DFT results

Calculations on TiSiC2 in #115 with PBEsol yield an elastic constant C13 of 138.2 GPa, an elastic constant C33 of 300.3 GPa, an elastic constant C44 of 47.17 GPa, a Poisson's ratio (Hill average) of 0.363, a longitudinal speed of sound in a polycrystal of 8.627 km/s and a transverse speed of sound in a polycrystal of 4.005 km/s.

Calculations on Ga2AlP2As in #156 (-1% axial strain in the [1-100] direction) with MACE-MPA-0 (machine-learned potential) yield a volume of 21.6 Å³ per atom.

With PBE, we obtain for Sr2ScNbO6 in #123 a volume of 13.7 Å³ per atom.

Calculations on AgCu4In in P-6m2 with PBEsol yield a lattice constant a of 4.333 Å, a lattice constant c of 5.185 Å, a density of 9.392 g/cm³ and a mean distance to the nearest neighbour of 2.519 Å.

With PBE, we obtain for GeSiO4 in I-4 a lowest optical phonon at the zone centre (negative if imaginary) of 144.6 cm⁻¹.

With RPBE, we obtain for PtAuHg2Ge2 in #166 a density of states within about 0.2 eV of the Fermi level of 0.424 states/eV per atom.

Calculations on a two-dimensional (2D) nanosheet of MoTe2 (molybdenum ditelluride) with LDA yield a mean in-plane Young's modulus of the sheet of 92.64 N/m.

With PW91, we obtain for PdInSi in #107 a volume of 18.7 Å³ per atom.

With PBE, we obtain for CoCrO4 in Cmcm a spin polarisation near the Fermi level of -86.13 % and a largest spin moment on one atom of 2.428 μB.

Calculations on ordered In0.5Al0.5O in #194 with PBEsol yield an energy of formation of -2.22 eV per atom.

With PBEsol, we obtain for PrAu2Cd in #225 ((001) in-plane biaxial strain of +0.75%) (remark: not the ground state) a density of states within about 0.2 eV of the Fermi level of 2.625 states/eV per atom, a mean Fermi velocity of 1.399 10⁵ m/s, a spin polarisation near the Fermi level of 75.12 %, a largest spin moment on one atom of 1.971 μB, an energy relative to the unstrained cell of -1.192 meV/atom and a mean in-plane stress, positive in tension of 0.550 GPa.

Calculations on ordered MgS0.5Te0.5 in #156 with PET-OMAD-S (machine-learned potential) yield a shear modulus (Hill average) of 11.15 GPa, a Young's modulus (Hill average) of 30.75 GPa, an elastic constant C11 of 61.51 GPa, an elastic constant C12 of 36.80 GPa, an elastic constant C13 of 31.44 GPa and an elastic constant C33 of 60.49 GPa.

With PET-OMat-S (machine-learned potential), we obtain for CoCu in P3m1 (-0.5% biaxial strain in the (0001) plane) an energy relative to the unstrained cell of 0.672 meV/atom and a mean in-plane stress, positive in tension of -1.930 GPa.

Calculations on Pb2ZrTiO6 (PZT 50/50) in #87 with r2SCAN yield a hole mass (harmonic mean over directions) of 0.684 m_e.

With PBEsol, we obtain for SnGe3S2Se2 in #6 (+1.2% axial strain in the [010] direction) a mean electron mass of 0.21 electron masses.

With PBEsol, we obtain for Ti2CN in #166 (pressure: 2.5 GPa) a density of states within about 0.2 eV of the Fermi level of 0.319 states/eV per atom and a mean Fermi velocity of 6.189 10⁵ m/s.

With MACE-MPA-0 (machine-learned potential), we obtain for TaNb4N5 in Amm2 (+0.8% biaxial strain in the (010) plane) a volume of 11.0 Å³ per atom.

Calculations on Nb2RuCu in P4/mmm (-1% uniaxial strain along [001]) with r2SCAN yield a density of states within about 0.2 eV of the Fermi level of 0.741 states/eV per atom, a mean Fermi velocity of 3.144 10⁵ m/s, an energy relative to the unstrained cell of 0.521 meV/atom and a uniaxial stress, positive in tension of -0.844 GPa.

Calculations on Pb4HfZrSn2O12 in #38 ((100) in-plane biaxial strain of -0.5%) with PBEsol yield a longest distance from O to its first shell of neighbours of 2.188 Å and a strain normal to the (100) plane of 0.315 %.

Calculations on SnCSi2O8 in #5 (pressure: 6 GPa) with PBE0@PBE yield a calculated smallest direct gap of 5.628 eV.

As measured, In0.25Ga0.75N (alloy, wurtzite, P63mc) has a band gap of 2.71 eV (film, spectroscopic ellipsometry). Calculations on InGa3N4 in P3m1 with GW (G₀W₀@PBE) yield a calculated band gap of 1.47 eV.

With r2SCAN, we obtain for LiCaGa in #187 ((0001) in-plane biaxial strain of -2.4%) a lattice constant a of 4.694 Å, a lattice constant c of 10.64 Å, a density of 2.865 g/cm³, a mean distance to the nearest neighbour of 2.876 Å, a shortest distance from Li to its first shell of neighbours of 2.710 Å and a longest distance from Li to its first shell of neighbours of 2.727 Å.

With LDA, we obtain for Na2MgZnAs2 in #115 ((001) in-plane biaxial strain of +1%) an energy relative to the unstrained cell of 1.275 meV/atom and a mean in-plane stress, positive in tension of 0.945 GPa.

Calculations on Ca2AuN in #225 with MACE-MPA-0 (machine-learned potential) yield an energy of formation of -0.27 eV per atom.

With PBEsol, we obtain for CuNi4GaSe8 in #216 ((110) in-plane biaxial strain of +0.75%) a density of states within about 0.4 eV of the Fermi level of 0.585 states/eV per atom and an energy relative to the unstrained cell of 0.719 meV/atom.

With PBEsol, we obtain for BaSrHfTiO6 in #216 ((001) in-plane biaxial strain of -2.4%) a calculated band gap of 2.43 eV.

With PBEsol, we obtain for Th2BiPTe2 in #115 a volume of 27.7 Å³ per atom.

With PBEsol, we obtain for In6GaTe6Se in #160 ((0001) in-plane biaxial strain of +2%) (remark: doubtful) an energy relative to the unstrained cell of 4.300 meV/atom.

With r2SCAN+rVV10, we obtain for Pb2Sc2Te5 in Cm a mean electron mass of 0.70 electron masses.

When In0.5Al0.5N (alloy, wurtzite, P63mc) is measured, the optical gap is 2.56 eV (film, sputtered on sapphire, degenerate n-type 10^20-10^21 cm-3, Burstein-Moss shifted). With HSE06@PBE, we obtain for ordered In0.5Al0.5N in #122 ((001) in-plane biaxial strain of +3.6%) a calculated smallest direct gap of 2.208 eV.

Calculations on TaMoSTe3 in P3m1 with r2SCAN+rVV10 yield a calculated band gap of 0.00 eV.

Calculations on SnSi5 in #10 with PET-OMAD-S (machine-learned potential) yield a shear modulus (Hill average) of 41.22 GPa, a Young's modulus (Hill average) of 104.7 GPa, a Poisson's ratio (Hill average) of 0.270, a Vickers hardness (empirical estimate) of 6.224 GPa, a longitudinal speed of sound in a polycrystal of 6.338 km/s and a transverse speed of sound in a polycrystal of 3.557 km/s.